Simulation summary

When the bismuth uranium oxide Bi₆UO₁₂ (R-3, no. 148) is calculated with r²SCAN, the atomic volume is 16.4 A^3/atom. Experiment gives LaNiO3 (R-3c) a volume of 11.25 Å³/atom (diffraction). We ran r²SCAN on LaNiO3 (Pbcm) and found that its atomic volume is 13.9 A^3/atom. When MgCd4O5 (I4/m) is calculated with r²SCAN, the atomic volume is 12.4 A^3/atom. When Li6BaCd2O6 (R-3) is calculated with PBEsol, the atomic volume is 11.1 A^3/atom. When In10Ga4Se21 (P31c) is calculated with r2SCAN+rVV10, the atomic volume is 27.1 A^3/atom. When Cs2S2 (Immm) is measured, the volume is 43.97 Å³/atom (diffraction). When dicesium disulfide (Immm, no. 71) is calculated with r²SCAN, the atomic volume is 43.1 A^3/atom. When InGeAsO₆ (P321, no. 150) is calculated with r2SCAN+rVV10, the atomic volume is 10.2 A^3/atom. When GaScTeS₂ (P-3m1, no. 164) is calculated with HSE06+D3, the atomic volume is 24.0 A^3/atom. When CeGe₂₄Si₁₁O₇₂ (P2, no. 3) is calculated with r²SCAN, the atomic volume is 15.2 A^3/atom. When Ga₃PSe₃ (Cmc2₁, no. 36) is calculated with r2SCAN+rVV10, the atomic volume is 23.1 A^3/atom. We ran r2SCANh on the praseodymium rhodium telluride PrRhTe (F-43m, no. 216) and found that its atomic volume is 24.7 A^3/atom. When NdZnAsO (P4/nmm) is calculated with r²SCAN, the atomic volume is 18.4 A^3/atom. When the manganese oxide Mn₁₅O₁₆ (I4₁/amd, no. 141) is calculated with r2SCAN+U, the atomic volume is 11.1 A^3/atom. When Cu3HfSe4 (P-43m) is calculated with r²SCAN, the atomic volume is 23.0 A^3/atom. We ran r2SCAN+rVV10 on intermetallic Mg₂RhGa (Fm-3m, no. 225) and found that its atomic volume is 15.8 A^3/atom. We ran HSEsol on Zn₁₂Mg₄AcNaN₁₂ (P3, no. 143) and found that its atomic volume is 11.6 A^3/atom. When intermetallic Sr₂Cd₂Bi₃ (C2/m, no. 12) is calculated with r2SCAN+rVV10, the atomic volume is 32.6 A^3/atom. When Hf₄BaCsSb₄N₂ (P4/mmm, no. 123) is calculated with r²SCAN, the atomic volume is 26.7 A^3/atom. We ran r2SCAN+rVV10 on La₈SiTe₇ (Fm-3m, no. 225) and found that its atomic volume is 33.5 A^3/atom. When La3GeN (Cmcm) is calculated with r2SCAN+rVV10, the atomic volume is 26.9 A^3/atom. We ran r2SCAN+rVV10 on the tantalum tungsten molybdenum sulfide TaW₁₇MoS₃₅ (Cm, no. 8) and found that its atomic volume is 18.0 A^3/atom. We ran r²SCAN on the scandium hafnium tantalum nitride Sc₂Hf₄TaN₈ (I4/mmm, no. 139) and found that its atomic volume is 12.0 A^3/atom. Experimentally, Al2Ca (Fd-3m) has a volume of 21.49 Å³/atom (diffraction). When C15 Al₂Ca is calculated with r²SCAN, the atomic volume is 21.2 A^3/atom. When intermetallic PaRhIr₂Au₂ (C2/m, no. 12) is calculated with LDA, the atomic volume is 16.3 A^3/atom.